Computed values

Calculations on Sc2Ni6B [Fm-3m] (+0.8% uniaxial strain along [110]) with LDA yield a density of states within about 0.2 eV of the Fermi energy of 0.672 states/eV per atom.
With HSE06+D3, we obtain for orthorhombic CO2 [Pbcn] (external pressure of 1.5 GPa) an average volume per atom of 13.5 A^3/atom. Experimentally, CO2 (Pa-3) at ambient pressure has a volume of 14.82 Å³/atom (150 K, diffraction).
With PET-OMat-S (machine-learned potential), we obtain for WSnPtS6 [P3m1] (remark: doubtful: it includes the strain energy of another functional's geometry) an E_form of -0.35 eV per atom.
Calculations on rhombohedral InSc2SbO6 [R3] with WC yield an average volume per atom of 12.7 A^3/atom.
With LDA, we obtain for tetragonal In2La4O [I4/mmm] an average volume per atom of 27.8 A^3/atom.
With SCAN, we obtain for trigonal NbTiSe2Te2 [P3m1] a density of states within about 0.2 eV of the Fermi energy of 0.573 states/eV per atom.
With PBEsol, we obtain for tetragonal AlCu3Te4 [I-42m] an E_form of -0.15 eV per atom.
With PET-OMat-S+D3(BJ) (machine-learned potential), we obtain for tetragonal GaLiS2 [I-42d] an average volume per atom of 19.5 A^3/atom. In the lab, GaLiS2 (Pna21) shows a volume of 20.01 Å³/atom (diffraction).